At the PBEsol level, a 2D form of GeSnS₂Se₂ (+2.4% equibiaxial in-plane strain) (remark: without LO-TO splitting) shows a highest zone-center phonon of 331 cm-1.

At the EAM (force field) level, WMo (Cmmm) (biaxial ε∥ = -3%, (001) plane) (remark: without LO-TO splitting) shows a highest zone-center phonon of 268 cm-1.

At the LDA level, CsCl (cesium chloride) (Pm-3m) (remark: without LO-TO splitting) shows a highest zone-center phonon of 112 cm-1. Experiment gives CsCl (Pm-3m) a highest zone-centre phonon of 101 cm⁻¹ (film, far-infrared transmission).

According to PBE, a sheet of VS2 (remark: without LO-TO splitting) has a highest zone-center phonon of 433 cm-1.

At the SevenNet-l3i5 (machine-learned potential) level, pyrite-type ruthenium ditelluride (remark: without LO-TO splitting) shows a highest zone-center phonon of 191 cm-1. Experiment gives it a highest zone-centre phonon of 247 cm⁻¹ (single crystal, 80 K, far-infrared reflectance peak).

At the PBEsol level, zinc-blende HgSe (F-43m) (+2.4% biaxial strain in the (111) plane) (remark: without LO-TO splitting) shows a highest zone-center phonon of 123 cm-1. When unstrained HgSe (F-43m) is measured, the highest zone-centre phonon is 133 cm⁻¹ (90 K, Raman scattering).

At the PET-OMat-S (machine-learned potential) level, a 2D form of SnS (tin monosulfide) (constrained to the SnSe lattice) (remark: without LO-TO splitting) shows a highest zone-center phonon of 301 cm-1.

At the Stillinger-Weber (force field) level, CdZn₅S₃Se₃ (Cm) (remark: without LO-TO splitting) shows a highest zone-center phonon of 443 cm-1.

According to PW91, w-boron nitride (P6₃mc) (remark: without LO-TO splitting) has a highest zone-center phonon of 1122 cm-1. In experiments on BN (hexagonal, AA' stacking, P63/mmc), the highest zone-centre phonon is 1367 cm⁻¹ (infrared spectroscopy).

According to PET-OMAD-S (machine-learned potential), Li3Pb (Fm-3m) (remark: without LO-TO splitting) has a highest zone-center phonon of 330 cm-1.

At the PET-OMAD-S (machine-learned potential) level, Li4BN2Cl (P4/mmm) (remark: without LO-TO splitting) shows a highest zone-center phonon of 1656 cm-1.

According to MACE-MPA-0 (machine-learned potential), Ca₂CdZn₂O₅ (R3m) (remark: without LO-TO splitting) has a highest zone-center phonon of 530 cm-1.